Simulation summary

At the PBEsol level, monoclinic O6 Ru1 Sn1 Sr2 in C2/m, no. 12 (remark: doubtful: it includes the strain energy of another functional's geometry) shows a formation energy of -2.1 eV per atom.
According to PBE+U, monoclinic Li1 Na3 O16 V8 in Pm, no. 6 has a lattice constant a of 9.150 Å, a lattice constant b of 3.032 Å, a lattice constant c of 10.69 Å and a β of the conventional cell of 90.10 °.
According to PBEsol, cubic Al1 Lu2 Mg1 in Fm-3m, no. 225 has a density of 7.424 g/cm³, a mean distance to the nearest neighbour of 3.077 Å, a lattice constant a of 7.107 Å and a mean distance from the Lu site to its 8 nearest neighbours of 3.077 Å.
At the optB86b-vdW level, trigonal Nb2 S3 Se5 W2 in P3m1, no. 156 (remark: doubtful: it includes the strain energy of another functional's geometry) shows a formation energy of -0.8 eV per atom.
According to GW (G₀W₀@PBE), LiF (lithium fluoride) has a calculated band gap of 13.1 eV. Experiment gives LiF (Fm-3m) a band gap of 14.4 eV.
At the PBEsol level, rhombohedral C2 Mn1 Sc1 in R-3m, no. 166 shows a net magnetic moment of 0.4 μB per atom.
At the PET-OMat-S (machine-learned potential) level, sellaite (magnesium fluoride) shows a volume of 11 Å³ per atom. As measured, it has a volume of 10.87 Å³/atom (diffraction).
At the SevenNet-0 (machine-learned potential) level, orthorhombic Hf2 N4 Nb1 Ti1 in Cmmm, no. 65 (remark: without LO-TO splitting) shows a highest zone-center phonon frequency of 492 cm⁻¹.
According to GFN1-xTB (tight binding), HfTi3O8 in Pm (+2% biaxial strain in the (001) plane, other dimensions held) (remark: doubtful: it relaxed to a cell whose proportions differ from the given one's by over 8%) has a hole mass (harmonic mean over directions) of 1.668 m_e, an energy relative to the unstrained cell of 6.930 meV/atom and a mean in-plane stress, positive in tension of 3.338 GPa.
At the PBEsol level, rhombohedral YAlO3 (yttrium orthoaluminate) in R-3c, no. 167 shows a calculated smallest direct gap of 5.082 eV.
According to PBEsol+D3(BJ), cubic B1 In3 P4 in P-43m, no. 215 has an elastic constant C44 of 52.99 GPa, a Poisson's ratio (Hill average) of 0.293, a Vickers hardness (empirical estimate) of 6.155 GPa, a longitudinal speed of sound in a polycrystal of 5.426 km/s, a transverse speed of sound in a polycrystal of 2.935 km/s and an elastic Debye temperature of 353.4 K.
According to LDA, Fe3Ge in Pm-3m has a net magnetic moment of 1.6 μB per atom. Measurements on it find a saturation moment per atom of 1.65 μB (cubic).